Calculated properties

[G₀W₀@PBE] Ba4Ge3S9Cl2 in P6_3, no. 173, using the r2SCAN-rVV10 relaxed structure: computed E_g (direct) = 4.25 eV; vs expt.: band gap 2.91 eV (hexagonal)
[B3LYP] Y2Fe14B in P42/mnm: formation energy from the elements = -0.09 eV per atom
[RPA] Nb5Si3 (pentaniobium trisilicide) in I4/mcm, no. 140, geometry optimized with r2SCAN: formation energy from the elements = -0.69 eV per atom; vs expt.: formation enthalpy -108 kcal/mol (298 K)
[MACE-MPA-0 (a learned potential that was trained on PBE), at its own relaxed structure and not DFT's] C15 Rh2Sm: mean atomic volume = 18.6 Å³/atom; vs expt.: volume 17.86 Å³/atom (diffraction)
[rVV10] B2 GaRh in Pm-3m, no. 221: formation energy from the elements = -0.59 eV per atom; vs expt.: formation enthalpy -146 kJ/mol (give or take 0.024, by direct synthesis calorimetry)
[DFT-HSE06] Bi2Sr2O5 in Pnma, no. 62, geometry optimized with r2SCAN: computed E_g (direct) = 3.27 eV
[RPBE] neodymium orthoferrite perovskite (remark: in its own antiferromagnetic order; 4f moments left out): magnetization M = 0.00 μB/atom
[BLYP] Y3Fe5O12 in Ia-3d: isotropic shear modulus = 64.3 GPa, isotropic modulus of elasticity E = 167 GPa, Poisson's ratio of a randomly oriented polycrystal = 0.297, C11 = 220 GPa, C12 = 95.7 GPa, C13 = 95.7 GPa; vs expt.: shear modulus 77.4 GPa (garnet, 298 K, Hill average of single-crystal stiffnesses), Young's modulus 206 GPa, Poisson's ratio 0.294 (garnet, cubic, 293 K, Hill average of single-crystal constants, ultrasonic pulse), C11 268 GPa (garnet, 298 K), C12 110.6 GPa (298 K, ultrasonic velocities)
[QSGW] zinc-blende cadmium telluride in F-43m, no. 216, using the r2SCAN-rVV10 relaxed structure: computed E_g (direct) = 2.11 eV; vs expt.: band gap 1.5 eV (zinc blende)
[HSEsol] blythite (Mn5Si3O12): mean atomic volume = 10.1 Å³/atom; vs expt.: volume 10.40 Å³/atom (diffraction)
[PBEsol, Reuss's bound at 300 K, on the crystal relaxed again in that] sinoite (disilicon dinitride oxide): bulk modulus K = 130 GPa
[HSE06+D3] corundum-type Ta2Mg4O9 in P-3c1, no. 165: low-frequency dielectric constant = 11.3; vs expt.: static permittivity 10 (ceramic, microwave frequency)
[r2SCAN+D4] CrSb2 in Pnnm: spin moment at the Cr site = 3.04 μ_B; vs expt.: ordered moment 1.94 μB (marcasite/loellingite type, for Cr, 4 K, neutron diffraction)
[RPA] B-type samarium oxide, geometry optimized with r2SCAN: formation energy from the elements = -3.70 eV per atom; vs expt.: formation enthalpy -1815 kJ/mol (B-type (monoclinic), 298.15 K, combustion calorimetry)
[SCAN] vacancy-ordered double perovskite cesium tellurium iodide: a = 11.829 angstrom; vs expt.: a = 11.691 Å (single crystal, 293 K, single-crystal X-ray diffraction)
[BLYP] D03 triiron aluminide: spin moment at the Fe site = 2.41 μ_B; vs expt.: ordered moment 1.46 μB (D03, for Fe, Fe1 site)
[vdW-DF-cx] α-Zn2BaAs2 in Pnma, no. 62: mean atomic volume = 22.6 Å³/atom; vs expt.: volume 23.19 Å³/atom (diffraction)
[r2SCAN+D3] Ni2TiSn in Fm-3m: a = 6.033 angstrom; vs expt.: a = 6.095 Å (full-Heusler cubic, powder)
[revTPSS] 1T-zirconium disulfide in P-3m1, no. 164 (remark: it relaxed far from the starting structure): formation energy from the elements = -1.60 eV per atom; vs expt.: formation enthalpy -135.3 kcal/mol, or -1.956 eV/atom (298 K)
[BEEF-vdW] CdI2-type TiCl2 in P-3m1 (remark: in its own antiferromagnetic order): magnetization M = 0.00 μB/atom
[DFT-HSE06] Pb3B3O10N in Pnma, no. 62, geometry optimized with r2SCAN: computed band gap = 4.49 eV
[revPBE] Sr (strontium) in Fm-3m, no. 225: compressional wave velocity v_p = 2.64 km/s, shear wave velocity = 1.45 km/s, T_Debye = 121 K; vs expt.: longitudinal speed of sound 2780 m/s (293 K), transverse speed of sound 1.45 km/s, Debye temperature 147 K (compiled low-temperature limit)
[rev-vdW-DF2] ZrI3 (zirconium triiodide) in Pmmn, no. 59: formation energy from the elements = -0.96 eV per atom; vs expt.: ZrI3 (phase not stated): formation enthalpy -397.48 kJ/mol (298 K)
[BEEF-vdW] LiBH4 in Pnma: mean atomic volume = 8.9 Å³/atom
[LAK] pyrochlore La2Hf2O7 in Fd-3m: mean atomic volume = 14.5 Å³/atom
[HSEsol] periclase (magnesium oxide): computed E_g (direct) = 6.69 eV; vs expt.: band gap 7.8 eV (magnesia)
[PBE0] Na2Be4B4O11 in P1, no. 1: formation energy from the elements = -2.61 eV per atom
[r2SCAN+D4] CdI2-type hafnium ditelluride: mean atomic volume = 31.5 Å³/atom
[optB86b-vdW] Li2MoO6Te in P2_1/c, no. 14: mean atomic volume = 12.2 Å³/atom; vs expt.: volume 12.17 Å³/atom (293 K, diffraction)
[BLYP] Nd2Ti2O7 (neodymium dititanate) in P2_1, no. 4: mean atomic volume = 13.2 Å³/atom; vs expt.: volume 12.26 Å³/atom (293 K, diffraction)
[rev-vdW-DF2] Bi2Mo2O9 in P21/c: formation energy from the elements = -1.85 eV per atom
[AM05] BaLiB9O15 in R-3c, no. 167: mean atomic volume = 11.7 Å³/atom; vs expt.: volume 11.37 Å³/atom (293 K, diffraction)